Calculated properties

Calculations on hexagonal LaCu2 (P6/mmm) with r2SCAN yield a V/N of 20.6 Å^3/atom. Experimentally, it has a volume of 20.76 Å³/atom (diffraction).

Calculations on hexagonal Zr2Zn2GaAl (P-6m2) with r2SCAN yield a V/N of 17.2 Å^3/atom.

Calculations on orthorhombic Rb2KCuO2 (Pnnm) with r2SCAN yield a V/N of 22.7 Å^3/atom.

With r2SCAN, we obtain for cubic ScHfCoNi (F-43m) a V/N of 15.8 Å^3/atom.

Calculations on monoclinic Y3NiSn3 (C2/m) with r2SCAN yield a V/N of 24.5 Å^3/atom.

With r2SCAN, we obtain for Ra3SrSn2O6 (P-3m1) a V/N of 21.1 Å^3/atom.

Calculations on TiAuIn (P63/mmc) with r2SCAN yield a V/N of 18.8 Å^3/atom.

Calculations on monoclinic Rb2VSe5 (C2) with r2SCAN+rVV10 yield a V/N of 32.1 Å^3/atom.

Calculations on tetragonal La2Pd3GaSi4 (P-4m2) with r2SCAN yield a V/N of 18.5 Å^3/atom.

With r2SCAN, we obtain for rhombohedral Ba2Mg6AgGa (R-3m) a V/N of 29.1 Å^3/atom.

Calculations on trigonal LaMgCu2Zn2 (P-3m1) with r2SCAN yield a V/N of 18.6 Å^3/atom.

With r2SCAN+rVV10, we obtain for rhombohedral ordered Mg0.5Cd0.5I2 (R-3m) a V/N of 35.1 Å^3/atom.

With r2SCAN, we obtain for MgAuZn2 (Pmmn) a V/N of 15.8 Å^3/atom.

Calculations on rhombohedral La3O3Cl (R-3) with r2SCAN yield a V/N of 21.8 Å^3/atom.

Calculations on K3Na2TlCl6 (C2/m) with r2SCAN+rVV10 yield a V/N of 27.8 Å^3/atom.

With r2SCAN+rVV10, we obtain for triclinic LiPdH2F8 (P-1) a V/N of 10.6 Å^3/atom.